Computed values

Task: estimate the MACE-MPA-0 (machine-learned potential) result for BiSbO4 (Cm).
Answer: volume 16 Å³/atom
Experiment gives BiSbO4 (C2/c) a volume of 12.86 Å³/atom (293 K, diffraction).

Q: What does optPBE-vdW give for MgPbF6 (R-3)?
A: The calculated band gap is 2.9 eV.

Q: What does DFT (r2SCAN) give for GaAuTe2 (I-42d, tetragonal)?
A: The lattice constant a is 6.260 Å, the lattice constant c is 12.28 Å, the density is 7.206 g/cm³ and the mean distance to the nearest neighbour is 2.675 Å.

Q: What does DFT (LDA) give for Hf2GeS4Se2 (Cm, monoclinic) (-1% uniaxial strain along [010])?
A: The energy relative to the unstrained cell is 0.916 meV/atom and the uniaxial stress, positive in tension is -1.213 GPa.

Task: estimate the DFT (r2SCAN) result for AlGa4As3N2 (C2, monoclinic).
Answer: formation energy -0.5 eV/atom

Task: estimate the DFT (r2SCAN) result for Al4Co2Mn (R-3m, rhombohedral) (remark: not the ground state).
Answer: volume 13 Å³/atom

Q: What does DFT-PBEsol give for Al4AsBi3 (P-43m)?
A: The formation energy is 0.0 eV/atom.

Q: What does SevenNet-l3i5 (machine-learned potential) give for Cu2ZnGeSeS3 (Cm)?
A: The transverse speed of sound in a polycrystal is 2.316 km/s and the elastic Debye temperature is 285.7 K.

Q: What does MACE-MPA-0 (machine-learned potential) give for Ni2WTi3 (P4/mmm, tetragonal)?
A: The formation energy is -0.3 eV/atom.

Task: estimate the hybrid DFT (HSE06) result for AlZnHf4O2 (P-6m2, hexagonal).
Answer: calculated band gap 0.0 eV

Q: What does EAM (force field) give for Ti5Ag (Cmmm)?
A: The volume is 18 Å³/atom.

Task: estimate the MACE-MPA-0 (machine-learned potential) result for Sn3Ge8Pb (P3m1) (-0.75% biaxial strain in the (11-20) plane) (remark: without LO-TO splitting).
Answer: highest zone-center phonon frequency 233 cm-1